Computed values

rSCAN gives In₂ScAlO₆ (space group P6̄m2) (remark: doubtful: it includes the strain energy of another functional's geometry) a formation energy per atom of -2.69 eV atom⁻¹.

DFT-PBE gives LuF₃ (lutetium(III) fluoride) (space group P3̄m1) a lowest Γ-point phonon frequency excluding acoustic modes (imaginary reported as negative) of 136.7 cm^-1.

When unstrained TiO2 (anatase, I41/amd) is measured, the electron mass is 1 m_e (smallest effective mass, slightly oxygen-deficient). LAK gives TiO2-II (space group Pbcn) (+1.6% uniaxial strain along [001]) (remark: doubtful) an electron effective mass of 2.04 m_e.

DFT-PBEsol gives BaCaNb₂O₆ (space group P4/mmm) (-1.5% biaxial strain in the (001) plane) a cell volume per atom of 12.8 Å³/atom.

Experiment gives V2O3 (R-3c) a volume of 9.91 Å³/atom (diffraction). DFT (LDA) gives corundum V2O3 (space group R-3c) a cell volume per atom of 9.1 Å³/atom.

DFT-PBE gives ordered BaTe₀.₂₅Se₀.₇₅ (space group Pm3̄m) an orientationally averaged effective hole mass (harmonic average) of 0.449 m_e, a G_Hill of 19.83 GPa, an E_Hill of 49.75 GPa, a c11 of 76.26 GPa and a c12 of 12.47 GPa.

SevenNet-0 (machine-learned potential) predicts that CuInSSe (space group Cc) has a cell volume per atom of 23.5 Å³/atom.

DFT-PBEsol predicts that YGa2InN4 (space group I-4m2) (remark: doubtful: the gap is so narrow that the bands may be inverted) has an orientationally averaged effective hole mass (harmonic average) of 0.157 m_e.